We ran r²SCAN+U on rhombohedral BINi₃O₈ (R3̄m) and found that its ρ_calc is 4.61 g/cc and its E_hull (compound itself excluded from the hull) is 139 meV atom⁻¹.
We ran r²SCAN+U on monoclinic CoMnNd₂O₆ (C2/m) and found that its ρ_calc is 7.20 g/cc and its E_hull (compound itself excluded from the hull) is 15 meV atom⁻¹.
We ran r²SCAN+rVV10 on the (001) surface of tetragonal Be₂Se₄Si (I4̄) (remark: may be polar) and found that its surface formation energy is 1.3 J/m2.
When VO2 (P21/c) is calculated with constrained RPA (on r²SCAN's bands without spin), the cRPA Hund's coupling J for the frontier d bands is 0.42 eV, the ion-to-ion electron-transfer cost over the orbitals' spread due to hopping is 1.74, the correlation strength U/W of the frontier d bands from constrained RPA is 1.33 and the U_cRPA (frontier d bands) is 3.4 eV.
We ran r²SCAN on monoclinic Al₂In₃N₅ (P2₁) and found that its volume per atom is 13 Å³ per atom.
When Zr3O (Imma) is calculated with r²SCAN, the volume per atom is 18 Å³ per atom. Experiment gives Zr3O (R-3c) a volume of 17.83 Å³/atom (diffraction).
We ran r²SCAN on the (201) surface of tetragonal CoCrErSi₂ (P4/nmm) and found that its WF is 3.8 eV.
We ran r²SCAN on orthorhombic AlBGaN₃ (Pmm2) and found that its magnetic moment is 0.0 μB per atom.
When rhombohedral Rh₂S₃ (rhodium(III) sulfide) (R3̄c) is calculated with r²SCAN+rVV10, the calculated minimum direct energy gap is 0.81 eV. As measured, Rh2S3 (Pbcn) has a band gap of 0.8 eV (300 K, thermal activation).
When AlPO4 (P21) is calculated with r²SCAN0, the E_f is -2.9 eV/atom. In experiments on AlPO4 (phase not stated), the formation enthalpy is -1733.8 kJ/mol (single crystal, 298 K).
When orthorhombic B₂Hf₅ (Cmc2₁) is calculated with r²SCAN, the ρ_calc is 12.78 g/cc, the E_hull (compound itself excluded from the hull) is 8 meV atom⁻¹, the cohesive energy (E_coh) is 6.76 eV/atom and the total DOS at the Fermi energy is 0.38 per eV per atom.
We ran r²SCAN on orthorhombic N₂S₂SrZr₂ (Amm2) and found that its ρ_calc is 4.38 g/cc and its cohesive energy (E_coh) is 6.12 eV/atom.
We ran r²SCAN on tetragonal BBe₂LiO₄ (I4̄) and found that its E_f is -2.7 eV/atom.
When NaFe2O5 (Cmcm) is calculated with r²SCAN, the largest local moment is 2.15 μ_B, the saturation magnetic polarisation J_s is 0.00 T and the FM stabilisation energy against the most favourable competing order is -56 meV per magnetic atom.
When orthorhombic B₂O₃ (boron oxide) (Fdd2) is calculated with r²SCAN, the E_f is -2.5 eV/atom. In experiments on B2O3 (amorphous), the formation enthalpy is -299.84 kcal/mol (298 K, glass).
We ran HSE on tetragonal AlO₄Ru (I4₁md) and found that its calculated minimum direct energy gap is 1.48 eV and its ρ_calc is 5.48 g/cc.